HSE06 run on Mn2AlSi (P4/mmm), As substituting for Si, 1 in 8 (remark: doubtful: it includes the strain energy of another functional's geometry) finished: ΔE_sub = 0.82 eV
PBEsol run on scheelite-type CaMoO4 (I41/a, No. 88), zinc substitutional on molybdenum (ZnMo), 1 in 4 (remark: doubtful: it relaxed to a cell whose proportions differ from the given one's by over 8%) finished: calculated largest Eg near the Fermi energy = 2.453 eV, calculated gap between the highest occupied and lowest unoccupied levels = 0.391 eV [expt.: undoped CaMoO4 (tetragonal scheelite, I41/a): band gap 3.79 eV (powder, UV-vis diffuse reflectance)]
PBEsol run on MgTa2Se3S (Pmn21, No. 31) finished: bulk modulus = 82 GPa
PBEsol run on KAgZrF6 (P312, No. 149) finished: GH = 7.54 GPa, E_Hill = 20.28 GPa, second-order elastic constant C11 = 41.63 GPa, second-order elastic constant C12 = 28.82 GPa